DFT results

Formula	Space group	System	Theory	Remark	Result	experimental value
alpha-WB	I41/amd, no. 141	-	GGA-PBEsol	-	mean atomic volume 10.3 A^3/atom	volume 10.27 Å³/atom (diffraction)
ScCu4P2	P42/mnm, no. 136	neutral Cu(Sc), 28-atom host supercell, chemical potentials taken from the elemental phases	HSE	doubtful: it includes the strain energy of another functional's geometry	E_f 3.62 eV	-
Y2ZrInO	P4/mmm, no. 123	neutral Va(Zr), 30-atom host supercell, chemical potentials taken from the elemental phases	optB88-vdW	doubtful: it includes the strain energy of another functional's geometry	E_f 0.48 eV	-
SnTiS2Te2	Imm2, no. 44	-	HSE	-	theoretical bandgap 0.00 eV	-
Mg2Pd3Sn	P-3m1, no. 164	(10-10) surface plane, 15.6 Å thick	BEEF-vdW	doubtful: it includes the strain energy of another functional's geometry	surface energy 1.12 J/m^2	-
Pd2InSb	P21/c, no. 14	(100) surface plane, 7.9 Å thick	r²SCAN	-	mean distance to the closest neighbouring atom 2.628 Å; extent of the slab's atomic coordinates along the surface normal 5.856 Å; shortest interatomic distance d_min 2.599 Å	-
Ru4Ge3Si3	C2	-	r²SCAN	-	a 7.939 Å; b 8.077 Å; unit-cell parameter c 9.040 Å	-
NaRhF6	Fm-3m, no. 225	(001) surface plane, 8.3 Å thick	r²SCAN	-	total magnetic moment per atom 0.25 μ_B/atom	-
BaGe2	Cmmm, no. 65	-	PET-OMAD-S (machine-learned potential)	-	mean atomic volume 27.5 A^3/atom	BaGe2 (I41/amd): volume 27.76 Å³/atom (diffraction)
MoSi2-type Ti2Pd	I4/mmm, no. 139	Hf(Ti), on 1 of 18 sublattice sites	HSE	-	density of states within about 0.4 eV of the Fermi energy 0.511 states/eV per atom	-
ordered In0.5Ga0.5Se	P3m1, no. 156	Br(Se) (site 4 of 4), on 1 of 16 sublattice sites	HSE03	doubtful	net spin magnetisation per cell 0.000 μ_B; highest spin moment of any atom 0.000 μ_B	-
ordered Mg0.25Cd0.75S	P3m1, no. 156	Cu(Mg), on 1 of 4 sublattice sites	r²SCAN	-	theoretical widest DOS gap near the Fermi level EF 1.590 eV; theoretical occupied-unoccupied gap 0.000 eV	-
Cd2Zn3S3Se2	Imm2, no. 44	(100) surface plane, 7.9 Å thick	HSEsol+SOC	-	theoretical bandgap 2.67 eV	-
Fe6Ga2N	P4/mmm, no. 123	Mn(Fe) (12-fold site), on 1 of 24 sublattice sites	r²SCAN	-	density of states within about 0.4 eV of the Fermi energy 0.580 states/eV per atom; spin polarization near the Fermi level -48.53 %; net spin magnetisation per cell 60.53 μ_B; highest spin moment of any atom 3.338 μ_B	-
La4YSe5	I4/m, no. 87	(001) surface plane, 11.9 Å thick	r2SCAN+SOC	-	WF 2.36 eV	-
Co3Ga2Ge2	Immm, no. 71	-	SG4	-	density of states within about 0.2 eV of the Fermi energy 0.548 states/eV per atom	-
SnSi3C	C2/m, no. 12	neutral Va(Si) (next to 1 C), supercell size: 30 atoms	GGA-PBEsol	-	density of states within about 0.4 eV of the Fermi energy 0.295 states/eV per atom	-
AgHS	Aem2	-	rVV10	-	a 4.797 Å; b 7.525 Å; unit-cell parameter c 6.264 Å	-
Ti3Pt	Pm-3n, no. 223	Pb(Ti), on 1 of 24 sublattice sites	GGA-PBEsol	-	density of states within about 0.4 eV of the Fermi energy 1.136 states/eV per atom	-
Ti2V2GaS8	Imm2, no. 44	Hf(Ti), on 1 of 4 sublattice sites	HSEsol	doubtful: the run may have ended in a false, metastable or unconverged electronic or spin state	net spin magnetisation per cell 4 μ_B; highest spin moment of any atom 1.251 μ_B	-
CaCoPdGe2	I-4m2, no. 119	neutral Va(Co), supercell size: 25 atoms	PBEsol+DMFT	-	maximum PM-phase persistent d-shell moment 0.336 μ_B; max. instantaneous d moment 1.451 μ_B	-
Y3Ru2Ni	P4/mmm	-	DFT-LDA	-	theoretical bandgap 0.00 eV	-
Cs2SiH6	Fm-3m	neutral Cs vacancy, 36-atom cell, from the pure elements	r²SCAN	-	E_f 4.03 eV	-
Ga3BAs4	P1, no. 1	neutral Va(As) (site 1 of 4), 32-atom host supercell, chemical potentials taken from the elemental phases	MS1	doubtful: it includes the strain energy of another functional's geometry	E_f 2.82 eV	-